{"formula": "NaGdZn₆V₁₆O₄₈", "sg": "C2", "xc": "r²SCAN", "formation energy [eV atom⁻¹]": -2.4}
{"formula": "CrVO4-type InPO₄", "sg": "Cmcm", "xc": "r2SCAN+rVV10", "formation energy [eV atom⁻¹]": -2.3}
{"formula": "VIO₅", "sg": "P2₁", "xc": "r2SCAN+rVV10", "formation energy [eV atom⁻¹]": -1.4}
{"formula": "cubic Laves phase ZrW₂", "xc": "r²SCAN", "formation energy [eV atom⁻¹]": -0.1}
{"formula": "Mg₃Hf₃Ni₁₅Si₇", "sg": "R3m", "xc": "r²SCAN", "formation energy [eV atom⁻¹]": -0.6}
{"formula": "CuPdTe2", "sg": "R3m", "xc": "optB86b-vdW", "formation energy [eV atom⁻¹]": -0.1}
{"formula": "SrLaMgFeO₆", "sg": "Cm", "xc": "r2SCAN+rVV10", "formation energy [eV atom⁻¹]": -2.8}
{"formula": "Hf₄AsN₄Te", "sg": "Pmmm", "xc": "r²SCAN", "formation energy [eV atom⁻¹]": -1.6}
{"formula": "Pr₄Ni₂₅", "sg": "P6₃/mmc", "xc": "r²SCAN", "formation energy [eV atom⁻¹]": -0.1}
{"formula": "ordered Na₁.₅Li₁.₅Sb", "sg": "P3m1", "xc": "r2SCAN+rVV10", "formation energy [eV atom⁻¹]": -0.6}
{"formula": "NaRh₂H₇", "sg": "Cmmm", "xc": "r²SCAN", "formation energy [eV atom⁻¹]": -0.1}
{"formula": "Zn₂₈PdO₃₀", "sg": "P31m", "xc": "r²SCAN", "formation energy [eV atom⁻¹]": -1.5}
{"formula": "Lu₅Ge₃", "sg": "I4/mcm", "experiment": "Lu5Ge3 (P63/mcm): formation enthalpy = -744.8 kJ/mol (298.15 K)", "xc": "r²SCAN", "formation energy [eV atom⁻¹]": -0.8}
{"formula": "LiY₂AgTe₄", "sg": "P3m1", "xc": "r2SCAN+rVV10", "formation energy [eV atom⁻¹]": -1.3}
{"formula": "BaSi", "sg": "Cmcm", "experiment": "formation enthalpy = -100 kJ/mol (give or take 0.03, by Knudsen effusion)", "xc": "r2SCAN+rVV10", "formation energy [eV atom⁻¹]": -0.6}
{"formula": "delafossite AgCoO₂", "sg": "R3̄m", "xc": "r2SCAN+U", "formation energy [eV atom⁻¹]": -0.9}